DFT results

silicon dioxide [I-42d, no. 122] / PBE0 / theoretical smallest direct gap 8.52 eV / volumetric mass density 2.34 g cm⁻³ / decomposition energy (negative if stable) 27 meV/atom; vs experimental value: SiO2 (P42/mnm): optical gap 8.75 eV (single crystal, 290 K, optical absorption threshold); SiO2 (phase not stated): density 2.65 g/cm³ (crystalline)
Nd4Ru2O9 [P-4, no. 81] / HSE06 (remark: 4f levels left out) / theoretical smallest direct gap 1.39 eV
AgBiTeSe [F-43m, no. 216] / HSE06 / theoretical smallest direct gap 1.50 eV
NaSrGd2Y3O5Cl6 [Cm] / HSE06 / theoretical smallest direct gap 0.68 eV / volumetric mass density 4.09 g cm⁻³ / decomposition energy (negative if stable) 69 meV/atom
Fe2VAl [Fm-3m, no. 225] / HSE06 / theoretical smallest direct gap 1.37 eV
Mn3In5O12 [P-6m2, no. 187] / HSE06 / theoretical smallest direct gap 1.64 eV
ZnNi2GeO5 [R-3m, no. 166] / r2SCAN+U / theoretical smallest direct gap 2.54 eV
Na2NiAlO4 [Imma, no. 74] / HSE06 / theoretical smallest direct gap 2.20 eV
Sc3AlO6 [R-3, no. 148] / HSE06 / theoretical smallest direct gap 6.34 eV
Ni2Al2O5 [Pmma, no. 51] / r2SCAN+U+rVV10 / theoretical smallest direct gap 3.64 eV
HgBeSe2 [Pna21, no. 33] / r2SCAN+rVV10 / theoretical smallest direct gap 1.45 eV
Ba2SnF8 [C2/m, no. 12] / HSE06 / theoretical smallest direct gap 6.73 eV